Calculated properties

formula & symmetry & case & measured & method & remark & result \\
\hline
Cu$_{2}$TcI$_{6}$ & P2$_{1}$/c & - & - & hybrid DFT (HSE06) & - & calculated minimum vertical gap between the valence and conduction bands 1.55 eV \\
BaMgCrF$_{7}$ & P2$_{1}$/c & - & - & r²SCAN+U & - & calculated minimum vertical gap between the valence and conduction bands 4.11 eV \\
Ca$_{5}$Si$_{2}$N$_{6}$ & C2/c & - & - & r²SCANh & - & calculated minimum vertical gap between the valence and conduction bands 3.54 eV; density ρ 3.08 g/cm3; E$_{compound}$ − E$_{competing}$ phases -33 meV per atom \\
SnWO$_{4}$ & Pnna & - & band gap = 1.7 eV (α (orthorhombic), indirect, approximate); SnWO4 (β, P213): optical gap = 2.91 eV (powder, microcubes) & hybrid DFT (HSE06) & - & calculated minimum vertical gap between the valence and conduction bands 2.15 eV; calculated E$_{gap}$ with SO coupling 2.05 eV \\
Ag3PSe4 & Pmn21 & - & - & hybrid DFT (HSE06) & - & calculated minimum vertical gap between the valence and conduction bands 1.54 eV \\
MgSb$_{2}$Te$_{4}$ & R-3m & - & - & hybrid DFT (HSE06) & - & calculated minimum vertical gap between the valence and conduction bands 0.77 eV \\
Ag2GeTeS2 & Imm2 & - & - & hybrid DFT (HSE06) & - & calculated minimum vertical gap between the valence and conduction bands 0.97 eV \\
CaAl$_{2}$O$_{4}$ & P6$_{3}$22 & - & - & hybrid DFT (HSE06) & - & calculated minimum vertical gap between the valence and conduction bands 5.10 eV \\
MnPt2Se6 & C2/m & - & - & hybrid DFT (HSE06) & - & calculated minimum vertical gap between the valence and conduction bands 0.70 eV; calculated E$_{gap}$ with SO coupling 0.62 eV \\
pyrite-type SiO$_{2}$ & Pa-3 & - & SiO2 (P42/mnm): optical gap = 8.75 eV (single crystal, 290 K, optical absorption threshold) & DFT (r2SCAN) & - & calculated minimum vertical gap between the valence and conduction bands 5.37 eV \\
As$_{2}$TeSe$_{2}$ & C2/m & - & - & hybrid DFT (HSE06) & - & calculated minimum vertical gap between the valence and conduction bands 1.28 eV \\
LiC5H3O4N2·H2O & P1 & - & - & hybrid DFT (HSE06) & - & calculated minimum vertical gap between the valence and conduction bands 4.22 eV \\
uzonite (As$_{4}$S$_{5}$) & - & - & density = 3.385 g/cm³ (uzonite) & HSE06+D3 & - & calculated minimum vertical gap between the valence and conduction bands 2.74 eV; density ρ 3.58 g/cm3; E$_{compound}$ − E$_{competing}$ phases 16 meV per atom \\
CaBi$_{6}$V$_{4}$O$_{20}$ & P-1 & - & - & hybrid DFT (HSE06) & - & calculated minimum vertical gap between the valence and conduction bands 4.23 eV; density ρ 6.44 g/cm3; E$_{compound}$ − E$_{competing}$ phases -13 meV per atom \\
ZrSnO$_{4}$ & Cmmm & - & - & hybrid DFT (HSE06) & - & calculated minimum vertical gap between the valence and conduction bands 3.89 eV; calculated E$_{gap}$ with SO coupling 3.89 eV \\
Cu$_{2}$ZnSiTe$_{2}$Se$_{2}$ & P1 & - & - & hybrid DFT (HSE06) & - & calculated minimum vertical gap between the valence and conduction bands 1.69 eV; calculated E$_{gap}$ with SO coupling 1.56 eV \\
Pr$_{2}$SnSi$_{2}$S$_{8}$ & Cc & - & - & hybrid DFT (HSE06) & 4f levels left out & calculated minimum vertical gap between the valence and conduction bands 2.88 eV; calculated E$_{gap}$ with SO coupling 2.85 eV \\
La$_{3}$ScO$_{6}$ & R-3 & - & - & hybrid DFT (HSE06) & - & calculated minimum vertical gap between the valence and conduction bands 5.63 eV; density ρ 5.64 g/cm3; E$_{compound}$ − E$_{competing}$ phases 32 meV per atom \\
Ca2LaSbO6 & P21 & no spin & - & DFT (r2SCAN) & - & calculated minimum vertical gap between the valence and conduction bands 4.88 eV \\
SiBrCl$_{2}$ & C2/m & - & - & rev-vdW-DF2 & - & calculated minimum vertical gap between the valence and conduction bands 4.47 eV \\
LiBi$_{2}$Cl$_{7}$ & P-1 & - & - & hybrid DFT (HSE06) & - & calculated minimum vertical gap between the valence and conduction bands 4.46 eV \\
AgMg$_{2}$AlSe$_{4}$ & Pmn2$_{1}$ & - & - & hybrid DFT (HSE06) & - & calculated minimum vertical gap between the valence and conduction bands 3.05 eV \\
Zn$_{3}$Ta$_{2}$O$_{8}$ & C2/c & - & band gap = 4.5 eV (powder, UV-Vis diffuse reflectance) & hybrid DFT (HSE06) & - & calculated minimum vertical gap between the valence and conduction bands 5.46 eV \\
SrAl$_{2}$SiO$_{3}$N$_{2}$ & P2$_{1}$2$_{1}$2$_{1}$ & - & - & hybrid DFT (HSE06) & - & calculated minimum vertical gap between the valence and conduction bands 5.29 eV \\